Calculated properties

| Compound | Symmetry | Case | Functional | Remark | Result | observed |
|---|---|---|---|---|---|---|
| monoclinic V2La2B3 | C2/m | - | GGA-PBEsol | - | density of states N(E) averaged over approximately EF ± 0.2 eV 0.602 states/eV per atom | - |
| tetragonal ZnNi8 | I4/mmm | +2% uniaxial strain parallel to [110] | SOGGA | - | density of states N(E) averaged over approximately EF ± 0.2 eV 1.583 states/eV per atom; spin polarization near the Fermi level -69.78 %; max. atomic spin moment ms 0.500 Bohr magnetons | - |
| trigonal Cd2Au3PdCa2 | P3m1 | in the Ca2PdAu3In2 lattice | vdW-DF3-opt2 | - | density of states N(E) averaged over approximately EF ± 0.2 eV 0.369 states/eV per atom | - |
| Pb3Zn2Te5 | R-3m | - | HSE | - | density of states N(E) averaged over approximately EF ± 0.2 eV 0.048 states/eV per atom | - |
| tetragonal In6CoLa | P4/mmm | - | vdW-DF-cx | - | density of states N(E) averaged over approximately EF ± 0.2 eV 0.453 states/eV per atom | - |
| hexagonal Ga2IrHf6 | P-62m | at 8 GPa | rMS-RPBEl | - | density of states N(E) averaged over approximately EF ± 0.2 eV 0.946 states/eV per atom | - |
| WCo2 | C2/m | on the lattice of TaCo2 | r²SCAN | doubtful: it relaxed to a cell whose proportions differ from the given one's by over 8% | density of states N(E) averaged over approximately EF ± 0.2 eV 0.681 states/eV per atom; spin polarization near the Fermi level 28.40 %; max. atomic spin moment ms 1.662 Bohr magnetons | - |
| tetragonal Ir2NpSi2 | P4/nmm | +1.5% uniaxial strain parallel to [001] | r²SCAN | not the ground state | density of states N(E) averaged over approximately EF ± 0.2 eV 0.761 states/eV per atom; spin polarization near the Fermi level 42.87 %; max. atomic spin moment ms 3.475 Bohr magnetons; ΔE vs. the undeformed cell 2.531 meV atom⁻¹; uniaxial stress (+ tensile, − compressive) 3.175 GPa | - |
| tetragonal Ti4N5 | I4/m | under +3.6% shear between [110] and [001] | LDA | - | density of states N(E) averaged over approximately EF ± 0.2 eV 0.237 states/eV per atom | - |
| hexagonal AlLiNb4C2 | P-6m2 | - | BLYP | - | density of states N(E) averaged over approximately EF ± 0.2 eV 0.569 states/eV per atom | - |
| rhombohedral In4C3 | R-3m | - | SCAN | - | density of states N(E) averaged over approximately EF ± 0.2 eV 0.030 states/eV per atom | - |
| tetragonal AlMnLa2O6 | P4/mmm | - | LAK | - | density of states N(E) averaged over approximately EF ± 0.2 eV 0.156 states/eV per atom; spin polarization near the Fermi level 100 %; max. atomic spin moment ms 3.712 Bohr magnetons | - |
| rhombohedral WTa3S6 | R3 | +2.4% strain along the [11-20] axis, no transverse cell relaxation | GGA-PBEsol | - | density of states N(E) averaged over approximately EF ± 0.2 eV 0.535 states/eV per atom; ΔE vs. the undeformed cell 5.215 meV atom⁻¹; uniaxial stress (+ tensile, − compressive) 3.942 GPa | - |
| tetragonal Au3Ca2As4 | P4mm | - | LDA | - | density of states N(E) averaged over approximately EF ± 0.2 eV 0.435 states/eV per atom | - |
| monoclinic IrCoGe2 | P2_1 | - | GGA-PBEsol | - | density of states N(E) averaged over approximately EF ± 0.2 eV 0.373 states/eV per atom | - |
| Co3CuMg2 | P3m1 | at 4.5 GPa | r²SCAN | - | density of states N(E) averaged over approximately EF ± 0.2 eV 0.494 states/eV per atom; spin polarization near the Fermi level -38.55 %; max. atomic spin moment ms 1.852 Bohr magnetons | - |
| W3Pb | Pm-3n | +1% biaxial strain in the (111) plane | r²SCAN | - | density of states N(E) averaged over approximately EF ± 0.2 eV 0.576 states/eV per atom; ΔE vs. the undeformed cell 3.108 meV atom⁻¹; half-trace of the in-plane stress tensor (compression negative) 2.775 GPa | - |
| monoclinic Sn5Ag2 | C2/m | - | LDA | - | density of states N(E) averaged over approximately EF ± 0.2 eV 0.439 states/eV per atom | - |
| tetragonal PdUAs2 | P4/nmm | - | r2SCAN-L | - | density of states N(E) averaged over approximately EF ± 0.2 eV 0.811 states/eV per atom; spin polarization near the Fermi level 61.86 %; max. atomic spin moment ms 1.718 Bohr magnetons | ordered moment = 1.69 μB (for U, 8.7 K, neutron diffraction) |
| tetragonal Sb2Te3 | I4_1md | - | LDA | - | density of states N(E) averaged over approximately EF ± 0.2 eV 0.203 states/eV per atom | - |
| monoclinic Au2PtLa | C2/c | +2.4% uniaxial strain parallel to [100] | vdW-DF3-opt1 | - | density of states N(E) averaged over approximately EF ± 0.2 eV 0.423 states/eV per atom | - |
| Cr3Fe5 | Cmmm | -1% biaxial strain in the (001) plane | mBEEF | doubtful | density of states N(E) averaged over approximately EF ± 0.2 eV 0.818 states/eV per atom; spin polarization near the Fermi level -36.04 %; max. atomic spin moment ms 2.272 Bohr magnetons | - |
| NiAs-type BeTe | - | - | r²SCAN | - | density of states N(E) averaged over approximately EF ± 0.2 eV 0.143 states/eV per atom | - |
| hexagonal HgI | P6_3mc | at 0.5 GPa | mTASK | doubtful | density of states N(E) averaged over approximately EF ± 0.2 eV 0.344 states/eV per atom; average band velocity magnitude at EF 3.398 10⁵ m/s | - |